[DFT (LDA)] (101̄0)-oriented trigonal ClCs₃F₂ surface (P3̄m1), 11.4 Å thick: calculated smallest direct gap = 4.048 eV
[DFT-HSE06] SrO2 (Cmcm), (100) surface, 7.7 Å film: calculated smallest direct gap = 3.914 eV
[DFT (LDA)] (112̄0)-oriented trigonal AsBeHSr surface (P3m1), 4.0 Å thick: calculated smallest direct gap = 1.745 eV
[DFT-HSE06] (010)-oriented monoclinic AsBi₃Se₃ surface (P2₁/m), 10.5 Å thick: calculated smallest direct gap = 0.620 eV
[DFT-HSE06] (100)-oriented stannite-type CuInS₄Zn₂ surface, 8.1 Å thick: calculated smallest direct gap = 2.531 eV
[DFT-HSE06] In5P4Sb (Imm2), (010) surface, 10.6 Å film: calculated smallest direct gap = 1.090 eV
[r2SCAN+D3(BJ)] CeH2P2O6 (P-3m1), sheet, 3 layers: calculated smallest direct gap = 1.690 eV
[HISS] BaScAuS3 (Cmcm), (110) surface, 7.6 Å film: calculated smallest direct gap = 3.135 eV
[DFT-HSE06] cubic cesium cobalt hydride (Cs₃CoH₆) (Fm3̄m): calculated smallest direct gap = 4.112 eV
[rVV10] beta-As2Te3 (R-3m), sheet, 1 layer: calculated smallest direct gap = 0.700 eV [experimental value: bulk As2Te3 (monoclinic, C2/m): band gap 1.0 eV (0 K)]
[HSEsol] YNbO4 (P2/c), (010) surface, 5.4 Å film: calculated smallest direct gap = 5.544 eV [experimental value: bulk YNbO4 (C2/c): band gap 4.1 eV (powder, absorption edge and luminescence excitation)]
[PBEsol+D3(BJ)] triclinic cesium gallium chloride (CsGaCl₃) (P1̄): calculated smallest direct gap = 3.745 eV
[N12-SX] MgCd3STe3 (P3m1): calculated smallest direct gap = 1.695 eV, hole mass (harmonic mean over directions) = 0.314 m_e
[DFT-r2SCAN] trigonal cesium scandium cadmium bromide (CsScCdBr₆) (P312), (112̄0) surface plane, 7.0 Å thick: calculated smallest direct gap = 3.630 eV
[HISS+SOC] (101)-oriented t-HfO₂ surface, 11.7 Å thick: calculated smallest direct gap = 6.881 eV [experimental value: bulk HfO2 (monoclinic, P21/c): smallest direct gap 5.61 eV (powder, 300 K, diffuse reflectance)]
[DFT-r2SCAN] (010)-oriented monoclinic HfIn₂O₇Si surface (Cm), 13.2 Å thick: calculated smallest direct gap = 3.198 eV
[r2SCAN+rVV10] (100)-oriented tetragonal BaCa₂OSb₂Sr surface (I4mm), 4.8 Å thick: calculated smallest direct gap = 0.878 eV
[r2SCAN+D3(BJ)] orthorhombic strontium zirconium selenide (SrZrSe₃) (Pnma), (010) surface plane, 3.9 Å thick: calculated smallest direct gap = 1.968 eV
[HSE12s] cubic calcium tin fluoride (CaSnF₆) (Fm3̄m), (001) surface plane, 8.4 Å thick: calculated smallest direct gap = 8.180 eV
[r2SCAN+rVV10] (100)-oriented orthorhombic ordered Mg₀.₅Zn₀.₅Se surface (Pna2₁), 10.6 Å thick: calculated smallest direct gap = 2.763 eV
[HISS] (110)-oriented tetragonal ordered MgSe₀.₅Te₀.₅ surface (I4̄2d), 17.5 Å thick: calculated smallest direct gap = 3.735 eV
[HSEsol] tetragonal cesium nickel hydride (Cs₂NiH₄) (I4/mmm), (100) surface plane, 12.2 Å thick: calculated smallest direct gap = 2.737 eV
[DFT-PBEsol] stannite Cu2CdSiTe4 (I-42m), (100) surface, 9.1 Å film (remark: doubtful: the cells may differ in a second way, such as a distortion that only some of them made, so their differences needn't come from the stated change): calculated smallest direct gap = 0.754 eV
[DFT-HSE06] GaAlPSb (Cm): calculated smallest direct gap = 0.984 eV, hole mass (harmonic mean over directions) = 0.260 m_e